Calculated properties

Q: What does r²SCAN give for KAuSe₂ [P4/mbm] ((100) in-plane biaxial strain of -1%)?
A: The static k value is 10.

Q: What does GGA-PBEsol give for BaZn2O3 [Immm]?
A: The static k value is 27.

Q: What does r2SCAN+D3(BJ)-ATM give for Li₂TiCl₆ [R3̄]?
A: The static k value is 9.

Task: estimate the r2SCAN+D4 result for 9R-BaSiO₃ (uniaxial strain ε = -4.5% along [11̄00]).
Answer: static k value 22
Experiment gives unstrained BaSiO3 (P212121) a static permittivity of 11.1 (polycrystal, 92.4% dense, Hakki-Coleman resonator).

Task: estimate the r²SCAN result for Li₃HF₂ [Immm].
Answer: static k value 9

Task: estimate the r²SCAN result for Y₂Ag₂Se₃S [Cm] (at 2 gigapascals).
Answer: static k value 13

Q: What does SOGGA give for Al₂TeSe₄ [I4/m] (uniaxial strain ε = -3% along [110])?
A: The static k value is 18.

Task: estimate the GGA-PBEsol result for Cs₄ZnP₂ [R3̄m] ((0001) in-plane biaxial strain of -0.8%).
Answer: static k value 9

Task: estimate the r²SCAN result for Cs₂LiTlCl₆ [Fm3̄m].
Answer: static k value 14

Q: What does GGA-PBEsol give for MoWO6 [P-1]?
A: The static k value is 30.

Task: estimate the GGA-PBEsol result for NaInH₄ [Cmcm].
Answer: static k value 8

Q: What does GGA-PBEsol give for MgZnSi₂SbP₃ [P1] (remark: doubtful)?
A: The static k value is 14.

Task: estimate the r²SCAN result for Ba₂La₂O₂S₃ [C2/m].
Answer: static k value 15

Task: estimate the r²SCAN result for CsK2Ag3Sb2 [R-3m] (on the lattice of RbK2Ag3Sb2).
Answer: static k value 11

Q: What does GGA-PBEsol give for Li₂CaThTe₄ [P2/m] (remark: doubtful)?
A: The static k value is 19.

Q: What does GGA-PBEsol give for HfTiSi₂S₈ [I4̄m2] (uniaxial strain ε = -1.5% along [100]) (remark: doubtful)?
A: The static k value is 19.

Q: What does GGA-PBEsol give for Mg₂SO [Cmmm] (shear strain of +3.6% between the [010] and [100] directions)?
A: The static k value is 7.

Q: What does r²SCAN give for Li₄CuNBrCl [Imm2] (+1% biaxial strain parallel to (010), zero out-of-plane strain)?
A: The static k value is 9.

Q: What does GGA-PBEsol give for ZnCdSSe [Cm] (-0.5% biaxial strain in the (001) plane) (remark: doubtful)?
A: The static k value is 10.

Task: estimate the GGA-PBEsol result for Al₄PAs₃ [Amm2] (remark: doubtful).
Answer: static k value 11

Task: estimate the GGA-PBEsol result for Sr6S5Se [C2/m].
Answer: static k value 12

Task: estimate the r²SCAN result for Cs₂Cu₂Cl₂IBr [Amm2].
Answer: static k value 6

Q: What does r²SCAN give for CaAgSbO₄ [I4̄]?
A: The static k value is 8.

Q: What does GGA-PBEsol give for Mg₄ZnS₂SeTe₂ [Cm]?
A: The static k value is 8.